Within r2SCAN meta-GGA, Sr2LaNbO6 (R-3) is found to have an electron band mass of 0.91 m0.
Within HSE06 hybrid DFT, monoclinic Bi2BaO4 (C2/m) is found to have a computed Eg of 2.60 eV.
Within HSE12, BaSrAl4S4Se4 (C222) (at 4 GPa) (remark: without LO-TO splitting) is found to have a highest-frequency Γ mode without LO–TO splitting of 513 cm^-1.
trigonal BiPbCsF6 (P312) was studied in DFT (PBEsol), where its elastic tensor component C33 equals 14.58 GPa, its elastic tensor component C44 equals 7.77 GPa, its Poisson's ratio from the Hill-averaged bulk and shear moduli equals 0.349, its longitudinal acoustic velocity (polycrystalline average) equals 2.329 km/s, its transverse elastic wave velocity in the polycrystal equals 1.123 km/s and its ΘD (elastic) equals 129.7 K.
Within HSE06+D3, tungstenite (WS2) (P6_3/mmc) (+6.75% shear strain between [0001] and [1-100]) (remark: without LO-TO splitting) is found to have a highest-frequency Γ mode without LO–TO splitting of 461 cm^-1. In experiments on unstrained WS2 (P63/mmc), the highest zone-centre phonon is 438.3 cm⁻¹ (powder, 300 K, infrared reflectance).
tetragonal B2NP (P-4m2) (-1% biaxial strain in the (001) plane) was studied in r2SCAN meta-GGA (remark: without LO-TO splitting), where its highest-frequency Γ mode without LO–TO splitting equals 934 cm^-1.
Within HSE06 hybrid DFT, cubic Al4GdY (F-43m) is found to have a D(E) averaged from about 0.2 eV below to about 0.2 eV above EF of 0.413 states/eV per atom, a spin polarization around the Fermi energy of -36.13 % and a maximum local spin moment of 7.383 Bohr magnetons.
Within r2SCAN meta-GGA, orthorhombic Cu4BaAs2 (Cmmm) (+2.4% biaxial strain in the (100) plane) is found to have a cell volume per atom of 19.1 Å3/atom. Experiment gives unstrained Cu4BaAs2 (R-3m) a volume of 18.09 Å³/atom (diffraction).